First-principles data

Calculations on triclinic Mn2 Na3 O5 (P1, triclinic) with r²SCAN+U (remark: the magnetic order is undecided) yield a maximum local magnetic moment of 3.40 μB, a saturation magnetisation μ_0M_s of 0.78 T and an energy of the lowest non-ferromagnetic order relative to the ferromagnetic state of 0.1 meV per magnetic atom.
With r²SCAN, we obtain for rhombohedral La2 Li1 O6 Ru1 (R-3, rhombohedral) a maximum local magnetic moment of 1.55 μB, a saturation magnetisation μ_0M_s of 0.00 T and an energy of the lowest non-ferromagnetic order relative to the ferromagnetic state of -27 meV per magnetic atom. Experimentally, La2 Li1 O6 Ru1 (P21/c) has an ordered moment of 2.2 μB (for Ru, give or take 0.2, by neutron diffraction).
Calculations on RbCoBr3 (R-3c) with r²SCAN+rVV10 yield a maximum local magnetic moment of 2.50 μB, a saturation magnetisation μ_0M_s of 0.00 T and an energy of the lowest non-ferromagnetic order relative to the ferromagnetic state of -141 meV per magnetic atom. In experiments on RbCoBr3 (P63/mmc), the ordered moment is 3.4 μB (for Co, 4.4 K).
With r²SCAN, we obtain for monoclinic As4 Mn4 Th1 (P2/m, monoclinic) a maximum local magnetic moment of 4.04 μB, a saturation magnetisation μ_0M_s of 0.00 T and an energy of the lowest non-ferromagnetic order relative to the ferromagnetic state of -264 meV per magnetic atom.
Calculations on hexagonal Cl3 K1 V1 (P6_3/mmc, hexagonal) with r²SCAN+U+rVV10 yield a maximum local magnetic moment of 2.42 μB and a saturation magnetisation μ_0M_s of 0.00 T.
Calculations on CuZn(OH)4 (Pc) with r²SCAN+rVV10 yield a maximum local magnetic moment of 0.69 μB.
Calculations on tetragonal Mn1 N1 Rh2 (I4/mmm, tetragonal) with PBE yield a maximum local magnetic moment of 2.39 μB, a saturation magnetisation μ_0M_s of 0.55 T, a modulus of the electron spin polarization P(EF) of 17 % and an energy of the lowest non-ferromagnetic order relative to the ferromagnetic state of 16 meV per magnetic atom.
With r²SCAN, we obtain for Ba2ScOsO6 (P4/mmm) a maximum local magnetic moment of 1.21 μB, a saturation magnetisation μ_0M_s of 0.00 T and an energy of the lowest non-ferromagnetic order relative to the ferromagnetic state of -189 meV per magnetic atom.
With r²SCAN+U+rVV10, we obtain for rhombohedral Cr4 F12 K3 (R-3, rhombohedral) a maximum local magnetic moment of 3.09 μB, a saturation magnetisation μ_0M_s of 0.65 T and an energy of the lowest non-ferromagnetic order relative to the ferromagnetic state of 12.8 meV per magnetic atom.
With r²SCAN+U, we obtain for gamma-manganese dioxide (C2/m, monoclinic) a maximum local magnetic moment of 2.60 μB, a saturation magnetisation μ_0M_s of 0.40 T and an energy of the lowest non-ferromagnetic order relative to the ferromagnetic state of -26 meV per magnetic atom. Measurements on MnO2 (P42/mnm) find an ordered moment of 2.34 μB (for Mn).
Calculations on Sm4Fe3PdO12 (P21/c) with r²SCAN (remark: 4f moments left out) yield a maximum local magnetic moment of 3.79 μB and an energy of the lowest non-ferromagnetic order relative to the ferromagnetic state of -224 meV per magnetic atom.
With r²SCAN, we obtain for orthorhombic As1 Mn1 Ni1 (Cmc2_1, orthorhombic) a maximum local magnetic moment of 3.99 μB, a saturation magnetisation μ_0M_s of 1.11 T, a modulus of the electron spin polarization P(EF) of 78 % and an energy of the lowest non-ferromagnetic order relative to the ferromagnetic state of 26 meV per magnetic atom.
With r²SCAN, we obtain for tetragonal Cu1 Fe2 In1 Te4 (I-42m, tetragonal) a maximum local magnetic moment of 3.28 μB, a saturation magnetisation μ_0M_s of 0.00 T and an energy of the lowest non-ferromagnetic order relative to the ferromagnetic state of -157 meV per magnetic atom.
With r²SCAN, we obtain for hexagonal Ni5 Sr1 (P6/mmm, hexagonal) a maximum local magnetic moment of 0.63 μB, a saturation magnetisation μ_0M_s of 0.36 T, a modulus of the electron spin polarization P(EF) of 71 % and an energy of the lowest non-ferromagnetic order relative to the ferromagnetic state of 34 meV per magnetic atom.
With r²SCAN, we obtain for orthorhombic B1 Cr1 O4 Sn1 (Pnma, orthorhombic) a maximum local magnetic moment of 2.37 μB, a saturation magnetisation μ_0M_s of 0.00 T and an energy of the lowest non-ferromagnetic order relative to the ferromagnetic state of -12 meV per magnetic atom.
Calculations on MnNiZn (I4mm) with r²SCAN yield a maximum local magnetic moment of 3.73 μB, a saturation magnetisation μ_0M_s of 1.32 T, a modulus of the electron spin polarization P(EF) of 30 % and an energy of the lowest non-ferromagnetic order relative to the ferromagnetic state of 41 meV per magnetic atom.
With r²SCAN, we obtain for orthorhombic B2 Fe3 Rh1 (Fmm2, orthorhombic) a maximum local magnetic moment of 2.73 μB, a saturation magnetisation μ_0M_s of 1.59 T, a modulus of the electron spin polarization P(EF) of 50 % and an energy of the lowest non-ferromagnetic order relative to the ferromagnetic state of 99 meV per magnetic atom.
Calculations on AgCoF5 (C2/m) with r²SCAN+U yield a maximum local magnetic moment of 3.05 μB, a saturation magnetisation μ_0M_s of 0.00 T and an energy of the lowest non-ferromagnetic order relative to the ferromagnetic state of -29 meV per magnetic atom.
Calculations on Li5GdAg4 (C2/m) with r²SCAN yield a maximum local magnetic moment of 7.17 μB, a saturation magnetisation μ_0M_s of 0.00 T, a modulus of the electron spin polarization P(EF) of 0.0 % and an energy of the lowest non-ferromagnetic order relative to the ferromagnetic state of -18 meV per magnetic atom.
Calculations on triclinic Cs3 Ni1 O4 (P-1, triclinic) with r²SCAN+U yield a maximum local magnetic moment of 0.74 μB, a saturation magnetisation μ_0M_s of 0.06 T and an energy of the lowest non-ferromagnetic order relative to the ferromagnetic state of 16 meV per magnetic atom.
Calculations on tetragonal B2 Co5 Mn1 Ta2 (P4/mbm, tetragonal) with PBE yield a maximum local magnetic moment of 3.02 μB, a saturation magnetisation μ_0M_s of 0.49 T, a modulus of the electron spin polarization P(EF) of 1 % and an energy of the lowest non-ferromagnetic order relative to the ferromagnetic state of 30 meV per magnetic atom.
With r²SCAN, we obtain for tetragonal La1 O4 Sr1 Ti1 (I4mm, tetragonal) a maximum local magnetic moment of 0.53 μB, a saturation magnetisation μ_0M_s of 0.00 T, a modulus of the electron spin polarization P(EF) of 0.0 % and an energy of the lowest non-ferromagnetic order relative to the ferromagnetic state of -6 meV per magnetic atom.
With r²SCAN, we obtain for cubic Cr1 K1 Se2 (Fd-3m, cubic) a maximum local magnetic moment of 3.12 μB, a saturation magnetisation μ_0M_s of 0.38 T and an energy of the lowest non-ferromagnetic order relative to the ferromagnetic state of 37 meV per magnetic atom. In experiments on Cr1 K1 Se2 (R-3m), the saturation moment per atom is 0.6825 μB (in a saturating field, 2 K, vibrating-sample magnetometry).
Calculations on tetragonal Fe3 Na4 O8 Sb1 (P4_32_12, tetragonal) with r²SCAN+U yield a maximum local magnetic moment of 3.93 μB, a saturation magnetisation μ_0M_s of 0.00 T and an energy of the lowest non-ferromagnetic order relative to the ferromagnetic state of -2 meV per magnetic atom.